ScSn2TaO6 (Amm2) was studied in RS-DDH, where its calculated smallest direct gap equals 3.743 eV.
Pb2Zn2S3Se (P3m1) was studied in TASK, where its calculated smallest direct gap equals 2.628 eV.
As4Se5 (P21/m) (at 6 GPa) was studied in HSE06+D3(BJ), where its calculated smallest direct gap equals 1.514 eV.
weberite-type La3TaO7 (Cmcm) (+1% uniaxial strain along [100], other dimensions held) was studied in RS-DDH, where its calculated smallest direct gap equals 5.703 eV. When unstrained La3TaO7 (orthorhombic weberite, Cmcm) is measured, the band gap is 4.6 eV.
Sr4SnTe5 (I4/mmm) (+1.5% uniaxial strain along [001], other dimensions held) was studied in evGW0@PBEsol, where its calculated smallest direct gap equals 1.277 eV.
Mg2ZnO3 (P-6m2) (-1% biaxial strain in the (0001) plane) was studied in M06, where its calculated smallest direct gap equals 4.972 eV.
SnZn3Se2STe (Cm) was studied in TPSSh, where its calculated smallest direct gap equals 2.095 eV.
InAl3P4 (P-4m2) (at 1 GPa) was studied in GLLB-SC, where its calculated smallest direct gap equals 2.712 eV.
Within evGW0@r2SCAN, YScIn2N4 (R-3m) is found to have a calculated smallest direct gap of 2.878 eV.
CsYCdI6 (P312) was studied in PBE0-1/3, where its calculated smallest direct gap equals 4.789 eV, its shear modulus (Hill average) equals 3.62 GPa, its Young's modulus (Hill average) equals 9.64 GPa, its elastic constant C11 equals 19.18 GPa, its elastic constant C12 equals 9.01 GPa and its elastic constant C13 equals 6.84 GPa.
Within r²SCAN, Sc2Si2O7 (scandium pyrosilicate) (P21/c) (on the lattice of Y2Si2O7) is found to have a calculated smallest direct gap of 4.716 eV.
Within LDA (VWN), ZnHgS2 (Pmn21) (+1.5% biaxial strain in the (001) plane) is found to have a calculated smallest direct gap of 0.324 eV.
Within B3LYP, SrAuF5 (P-1) (on the lattice of CaAuF5) (remark: doubtful: it relaxed to a cell whose proportions differ from the given one's by over 8%) is found to have a calculated smallest direct gap of 4.430 eV.
ZnSe (zinc monoselenide) (R3m) (+1% biaxial strain in the (0001) plane) was studied in LC-ωPBE, where its calculated smallest direct gap equals 7.090 eV, its energy relative to the unstrained cell equals 2.079 meV/atom and its mean in-plane stress, positive in tension equals 1.497 GPa. As measured, unstrained ZnSe (zincblende, F-43m) has a band gap of 2.67 eV.
Within DD-r2SCANH, orthorhombic perovskite bismuth indate (Pna21) (+1.2% biaxial strain in the (001) plane) is found to have a calculated smallest direct gap of 4.789 eV.
Hg5S4Te (I-4) was studied in HSE06, where its calculated smallest direct gap equals 0.226 eV.
Within HSE06, K2CaZnF6 (Fm-3m) is found to have a calculated smallest direct gap of 8.082 eV, a shear modulus (Hill average) of 27.64 GPa, a Young's modulus (Hill average) of 72.29 GPa, an elastic constant C11 of 116.4 GPa, an elastic constant C12 of 35.86 GPa and an elastic constant C44 of 21.40 GPa.
In2GaP3 (I-4m2) (at 2 GPa) was studied in LDA+SOC, where its calculated smallest direct gap equals 0.696 eV.
Within GW (G0W0@r2SCAN), C2H3AgClN (P21/m) (at 3 GPa) is found to have a calculated smallest direct gap of 5.235 eV.
zinc-blende beryllium monoxide was studied in TASK, where its calculated smallest direct gap equals 9.822 eV. In experiments on BeO (wurtzite, P63mc), the band gap is 10.6 eV.
ZrTi2Pt3Si3 (P3m1) (-1% biaxial strain in the (0001) plane) was studied in HSE06, where its calculated smallest direct gap equals 2.224 eV.
Within B3LYP, InAl2N3 (P-3m1) (+1% uniaxial strain along [1-100]) is found to have a calculated smallest direct gap of 4.580 eV.
Within HSE06, antifluorite dimagnesium silicide (+2% biaxial strain in the (111) plane) is found to have a calculated smallest direct gap of 2.251 eV. In experiments on unstrained Mg2Si (Fm-3m), the smallest direct gap is 2.17 eV.
Within HISS+SOC, MgGa2Te4 (R-3m) is found to have a calculated smallest direct gap of 0.643 eV.
Within HSE06, CuScS2 (I-42d) (on the lattice of CuInS2) is found to have a calculated smallest direct gap of 2.499 eV. When unstrained CuScS2 (P3m1) is measured, the smallest direct gap is 2.3 eV (optical absorption).
LuInSe2 (R3m) (+0.5% biaxial strain in the (0001) plane) was studied in HISS, where its calculated smallest direct gap equals 2.420 eV, its energy relative to the unstrained cell equals 0.354 meV/atom and its mean in-plane stress, positive in tension equals 0.408 GPa.
Within HSE06, MgHfO3 (magnesium hafnate) (R3c) (on the lattice of MgTiO3) is found to have a calculated smallest direct gap of 7.352 eV.
Within LDA, SnHfSi2O8 (Cmmm) is found to have a calculated smallest direct gap of 3.088 eV.
Within HSE06, CuAl3P2Se2 (P-4m2) (on the lattice of CuGa3P2Se2) is found to have a calculated smallest direct gap of 1.917 eV.
Within HISS, P2Se5 (diphosphorus pentaselenide) (Fdd2) is found to have a calculated smallest direct gap of 2.626 eV.
K5CuO4 (C2/m) was studied in HSE12s, where its calculated smallest direct gap equals 2.896 eV.
InAl3Bi4 (Cm) (on the lattice of InAl3Sb4) was studied in HSE06, where its calculated smallest direct gap equals 0.367 eV.